Simulation summary

| compound | symmetry | system | functional | remark | result | measured |
|---|---|---|---|---|---|---|
| CaSWO6 | P3 | - | r2SCAN meta-GGA | - | elastic constant C33 63.82 GPa; elastic constant C44 34.94 GPa; Poisson's ratio (Hill average) 0.300; longitudinal speed of sound in a polycrystal 4.464 km/s; transverse speed of sound in a polycrystal 2.386 km/s; elastic Debye temperature 333.0 K | - |
| A15 AuTa$_{3}$ | Pm$\bar{3}$n, No. 223 | under uniaxial strain of +0.5% in the [001] direction | SCAN+rVV10 | - | density of states within about 0.2 eV of the Fermi level 1.364 states/eV per atom; energy relative to the unstrained cell 0.426 meV/atom; uniaxial stress, positive in tension 1.866 GPa | - |
| InHgAsSe | R3m, No. 160 | - | DFT (PBEsol) | - | volume 28.6 Å³/atom | - |
| Sn$_{2}$PdCo | P$\bar{3}$m1, No. 164 | - | HSE06 hybrid DFT | without LO-TO splitting | top optical phonon 239 cm-1 | - |
| Rb$_{2}$P$_{3}$N$_{3}$ | Fmmm, No. 69 | - | r2SCAN+D3(BJ) | doubtful: the cell and its end members may not have kept one structure | energy of mixing from RbN3 and RbP3 in the I4/mcm structure 134.0 meV/atom | - |
| Al$_{4}$CuTi | Amm2, No. 38 | - | HSE06 hybrid DFT | - | density of states within about 0.2 eV of the Fermi level 0.225 states/eV per atom | - |
| CdSnO$_{3}$ (cadmium metastannate) | P2$_{1}$/m, No. 11 | under uniaxial strain of -1.5% in the [010] direction | MACE-MPA-0 (machine-learned potential) | - | energy relative to the unstrained cell 1.606 meV/atom; uniaxial stress, positive in tension -2.229 GPa | - |
| Pt$_{2}$ZrS$_{5}$Se | Cm, No. 8 | - | rVV10 | - | shear modulus (Hill average) 17.21 GPa; Young's modulus (Hill average) 44.95 GPa; Poisson's ratio (Hill average) 0.306 | - |
| chalcostibite-type copper antimony diselenide | - | - | AM05 | doubtful: it includes the strain energy of another functional's geometry | energy of formation -0.19 eV/atom | formation enthalpy -98.4 kJ/mol (at 298 K, by electromotive force measurements) |
| Mg2ZrN2 | P-3m1 | -3% uniaxial strain along [0001] | r2SCAN meta-GGA | - | lowest optical phonon at the zone centre (negative if imaginary) 174.0 cm⁻¹ | - |
| Ga$_{3}$In$_{2}$Sb$_{5}$ | I$\bar{4}$m2, No. 119 | - | DFT (PBEsol) | - | volume 30.9 Å³/atom | - |
| Rh$_{2}$MoZr$_{3}$ | P4/mmm, No. 123 | - | PET-OMat-S (machine-learned potential) | - | volume 18.1 Å³/atom | - |
| Cu$_{3}$TlSeS | C2/m, No. 12 | - | HISS | doubtful: the cell and its end members may not have kept one structure | energy of mixing from TlCu3Se2 and TlCu3S2 in the C2/m structure 8.520 meV/atom | - |
| Cd$_{3}$BeTe$_{2}$Se$_{2}$ | Cmm2, No. 35 | - | PBEsol+D3(BJ) | - | transverse speed of sound in a polycrystal 1.768 km/s; elastic Debye temperature 197.8 K | - |
| MgAlPSe | R3m | - | RPA@r2SCAN | - | energy of formation -1.08 eV/atom | - |
| In2Ga3N3Bi2 | R3m | - | r2SCAN+SOC | - | volume 19.3 Å³/atom | - |